rock-salt strontium monotelluride (pressure: 4 GPa) was studied in PET-MAD-S 1.6 (machine-learned potential), where its mean lattice thermal conductivity at 300 K equals 15.87 W/(m K) and its mean lattice thermal conductivity at 300 K with a single isotope of each element equals 16.38 W/(m K). Na3As-type trilithium phosphide was studied in PBE+D3, where its volume equals 14.2 Å³ per atom. Experiment gives Li3P (P63/mmc) a volume of 14.63 Å³/atom (167 K, diffraction). tetra-auricupride (AuCu) was studied in PET-OMAD-S (machine-learned potential), where its bulk modulus equals 155 GPa. Experimentally, AuCu (alloy, Fm-3m) has a bulk modulus of 163 GPa ((C11+2C12)/3 from measured elastic constants). α-GeTe (R3m) (+1.6% biaxial strain in the (0001) plane, other dimensions held) was studied in DFT (PBEsol), where its electron effective mass equals 0.28 electron masses.